Simulation summary

Cs2InBr5 [P4/mmm]; r²SCAN; formation energy: -1.70 eV/atom
C20H14N4 [P-1], at 1.5 GPa; rVV10; hole mass (harmonic mean over directions): 1.764 m_e
U2Pt2In [P4/mbm]; DFT-LDA (remark: not the ground state); formation energy: -0.36 eV/atom
Sr4Sn3O10 [I4/mmm]; r²SCAN; lattice constant a: 4.069 Å; lattice constant c: 28.84 Å; density: 6.027 g/cm³; mean distance to the nearest neighbour: 2.178 Å; shortest distance from O to its first shell of neighbours: 2.035 Å; longest distance from O to its first shell of neighbours: 2.049 Å
PbTiAs2O8 [C2/m]; HSE; calculated smallest direct gap: 4.135 eV; hole mass (harmonic mean over directions): 1.127 m_e
BaMn2As2 [I4/mmm], +2% biaxial strain in the (100) plane; GGA-PBEsol; lattice constant c: 13.28 Å; density: 6.121 g/cm³; mean distance to the nearest neighbour: 2.652 Å; shortest distance from Ba to its first shell of neighbours: 3.424 Å; longest distance from Ba to its first shell of neighbours: 4.090 Å; strain normal to the (100) plane: -1.094 % [experiment: unstrained BaMn2As2 (tetragonal ThCr2Si2-type, I4/mmm): a = 4.168, c = 13.468 Å (300 K, neutron powder diffraction)]
Pb3Si3C8 [R3m]; MS0; calculated band gap: 0.00 eV
Hf2SiGeO8 [I-4m2]; DSH; calculated smallest direct gap: 8.175 eV